Simulation summary

formula & symmetry & system & experiment & functional & remark & result \\
\hline
La5RuSe4 & I4/m & - & - & r²SCAN & - & formation energy -1.85 eV per atom \\
K2NiF4-type calcium orthogermanate & - & +1.5% biaxial strain in the (001) plane & unstrained Ca2GeO4 (Pnma): volume 14.46 Å³/atom (295 K, diffraction) & revTPSS & - & volume 12.1 Å³ per atom \\
ordered Cd0.625Mg0.375Se0.75Te0.25 & R3m & - & - & r²SCAN & - & calculated smallest direct gap 0.706 eV \\
Sc2Rh4ZnPb & R-3m & - & - & r²SCAN & - & density 10.10 g/cm³; mean distance to the nearest neighbour 2.653 Å; lattice constant a 4.473 Å; lattice constant c 22.04 Å; mean distance from the Pb site to its 8 nearest neighbours 2.780 Å \\
TiMnTe8 & P422 & - & - & r²SCAN & - & formation energy -0.26 eV per atom \\
Co2B3 & P63/mmc & - & - & r²SCAN+rVV10 & - & volume 7.9 Å³ per atom \\
Cs2U2O7 (cesium diuranate) & C2/m & +2.25% biaxial strain in the (001) plane, other dimensions held & - & GGA-PBEsol & - & lowest optical phonon at the zone centre (negative if imaginary) 33.80 cm⁻¹; mean electronic relative permittivity 3.995; long-wavelength refractive index (mean over directions) 1.999 \\
Cu3SbS4 & P-43m & - & - & r²SCAN & doubtful: the cells may differ in a second way, such as a distortion that only some of them made, so their differences needn't come from the stated change & shortest distance from S to its first shell of neighbours 2.397 Å \\